Calculations on Ga2Si2O7 (P2_1/c) with r²SCAN yield a volume of 11.0 Å3/atom. Calculations on CsDy2Cu3S5 (Cmcm) with r2SCAN+rVV10 yield a volume of 20.7 Å3/atom. Experimentally, it has a volume of 21.55 Å³/atom (diffraction). Calculations on Rb2SiS3 (C2/m) with r²SCAN yield a volume of 30.0 Å3/atom. Measurements on it find a volume of 29.48 Å³/atom (296 K, diffraction). Calculations on V2OF8 (P2/c) with HSE06 yield a volume of 17.8 Å3/atom. With r²SCAN, we obtain for Ti3Zn2N (P4132) a volume of 13.2 Å3/atom. With HSE06, we obtain for Cr2(PO4)(P2O7) (C2/c) a volume of 12.0 Å3/atom. With r²SCAN, we obtain for Eu3Ir4Ge4 (I-43m) a volume of 20.3 Å3/atom. Calculations on Na2Sb2(C2O4)F6 (C2/c) with r²SCAN yield a volume of 13.9 Å3/atom. Measurements on it find a volume of 13.81 Å³/atom (diffraction). With r2SCAN+rVV10, we obtain for Cu2Ga2Te3S (C2) a volume of 24.5 Å3/atom. Calculations on Ca2Hf3O8 (C2/m) with HSE06 yield a volume of 14.2 Å3/atom. With r²SCAN, we obtain for KNOF2 (Pnma) a volume of 15.7 Å3/atom. With r²SCAN, we obtain for PbTaSe2 (P-6m2) a volume of 24.6 Å3/atom. In the lab, it shows a volume of 23.96 Å³/atom (diffraction).